Computed values

rock-salt scandium monoarsenide (space group No. 225) by MACE-MPA-0 (machine-learned potential) -> cell volume per atom 20.7 Å3/atom [measured: volume = 20.39 Å³/atom (diffraction)]
zinc-blende aluminum monophosphide (space group No. 216), under 2 GPa pressure by GGA-PBEsol -> cell parameter a 5.428 Å, ρ 2.408 g/cm3, average nearest-neighbor distance ⟨d_NN⟩ 2.350 Å, shortest center-to-vertex distance in the Al coordination polyhedron 2.350 Å, largest Al–ligand distance in the first coordination shell 2.350 Å, relative volume variation -2.176 % [measured: AlP (cubic, F-43m) at ambient pressure: a = 5.46 Å, density = 2.4 g/cm³ (300 K)]
Mg3O4Zn (space group No. 221), (001) in-plane biaxial strain of -3% by GGA-PBEsol -> calculated smallest direct gap 3.650 eV
hcp elemental cadmium (space group No. 194), under 3 GPa pressure by GGA-PBEsol -> electronic density of states near the Fermi level (within about 0.2 eV) 0.215 states/eV per atom, Fermi-surface average of v_F 14.25 10⁵ m/s